compound; space group; case; theory; remark; result; lab value
ordered CoGe0.5Si0.5(100); No. 12; 5.8 Å thin film; PBEsol; doubtful: it includes the strain energy of another functional's geometry; surface energy 2.05 J/m2; -
BaCd11; I41/amd; Hg substituting for Cd (site 2 of 3), 1 in 22; r2SCAN; -; "lattice constant a 12.09 Å; lattice constant c 7.782 Å; mean distance from the doped site to its 12 nearest neighbours 3.244 Å; change in volume per atom 0.262 %"; -
VCl3; -; sheet; HSEsol; -; largest spin moment on one atom 1.861 μB; -
ordered Cs0.5Na0.5Cl(11-20); No. 166; 4.4 Å thin film; HSE06@PBE; -; calculated band gap 5.74 eV; -
Ga5P4As; Cm; (010) surface, 7.9 Å film; PBE0@PBE; -; calculated smallest direct gap 2.838 eV; GaP0.8As0.2 (alloy, F-43m): smallest direct gap = 2.44 eV (polycrystal, 1e+17 carriers per cm³, 300 K, electroreflectance)
ordered Ga0.5Al0.5N(11-20); No. 160; 7.8 Å thin film; HSE06@PBE; -; ionization energy 6.51 eV; -
γ-AlH3(010); -; 11.0 Å thin film; PBEsol; -; ionization energy 6.19 eV; -
SnMn3(0001); No. 194; 6.5 Å thin film; PET-OMat-S (machine-learned potential); -; surface energy 1.32 J/m2; -
W2Mo; C2/m; (110) surface, 9.0 Å film; SevenNet-l3i5 (machine-learned potential); -; surface energy 4.22 J/m2; -
Ga2In2SeSTe2; -; two-dimensional structure; PBE; -; "lattice constant a 4.063 Å; mean distance to the nearest neighbour 2.632 Å; height between the outermost atoms 5.235 Å; mean distance from Se to its 3 nearest neighbours 2.682 Å; mean distance from S to its 3 nearest neighbours 2.574 Å"; -
TiAl2; I41/amd; -; vdW-DF-cx; -; density of states within about 0.4 eV of the Fermi level 0.460 states/eV per atom; -
zinc-blende ZnSe(110); -; 10.0 Å thin film; r2SCAN; -; electron affinity 3.63 eV; electron affinity = 4.12 eV ((110) face, photoemission ionisation energy minus band gap)
GaSb; Pa-3; (001) surface, 11.3 Å film; LDA; doubtful; density of states within about 0.2 eV of the Fermi level 0.079 states/eV per atom; -
CuAgTi4(110); No. 123; 6.2 Å thin film; optB88-vdW; doubtful: it includes the strain energy of another functional's geometry; surface energy 2.08 J/m2; -
Si7C; Amm2; neutral O interstitial, 32-atom cell, Si-rich; PW91; doubtful: it includes the strain energy of another functional's geometry; defect formation energy -2.78 eV; -
Sn2GeSTe2; No. 156; -; HSE06; -; calculated band gap 0.32 eV; -
Ta2InScO8; No. 3; -; MACE-MPA-0+D3(BJ) (machine-learned potential); -; energy of formation -2.98 eV/atom; -
In3TeSeS; No. 8; two-dimensional structure, number of layers: 2; PBE+D3(BJ); -; mean electron mass 0.17 m_e; -
lonsdaleite (C); No. 194; (10-11) facet, hydrogen-terminated film, 16.4 Å thick; HSE06@PBE; -; ionization energy 3.49 eV; -
Al2RhRu(110); No. 123; 6.3 Å thin film; PW91; doubtful; density of states within about 0.2 eV of the Fermi level 0.753 states/eV per atom; -
TiCuNa2S4; No. 187; -; PBEsol; -; "lattice constant a 4.002 Å; lattice constant c 11.72 Å"; -
beta-MoSi2; -; Sn replacing Mo (Sn(Mo)), 1 in every 9 substituted; PBEsol; -; substitution energy 6.50 eV; -
K2MgZnF6; Fm-3m; neutral Cu interstitial, 30-atom cell; PBE; doubtful; "net spin moment of the cell 0.999 μB; largest spin moment on one atom 0.280 μB"; -
HfLa2BaO6(001); No. 14; 4.4 Å thin film; SevenNet-l3i5+D3(BJ) (machine-learned potential); -; surface energy 1.34 J/m2; -